When L21 HfAu<sub>2</sub>In is calculated with LDA, the E<sub>f</sub> is -0.49 eV atom⁻¹.
When TiMo<sub>3</sub> [Cmmm, No. 65] is calculated with GGA-PBEsol, the softest optical mode frequency at q = 0 (negative if unstable) is 110.9 1/cm, the electron-phonon coupling constant λ is 0.577 and the electronic mean free path at T = 300 K is 6.888 nm.
When W<sub>2</sub>RuCu [I4/mmm, No. 139] (using the Ta<sub>2</sub>RuCu cell parameters) is calculated with WC, the electronic density of states near the Fermi level (within about 0.2 eV) is 0.965 states/eV per atom and the Fermi velocity averaged over the Fermi surface is 3.345 10⁵ m/s.
We ran GGA-PBEsol on Nb<sub>2</sub>AlC MAX phase [P6<sub>3</sub>/mmc, No. 194] and found that its crystallographic density D<sub>x</sub> is 6.516 g/cm3, its nearest-neighbor distance averaged over all atoms is 2.340 Å, its unit-cell parameter a is 3.091 Å, its unit cell dimension c is 13.85 Å and its mean distance d<sub>avg</sub> of the 3 nearest atoms from the Nb site is 2.169 Å. As measured, Nb2AlC (P63/mmc) has a density of 6.5 g/cm³ and a = 3.106 Å (powder, X-ray diffraction).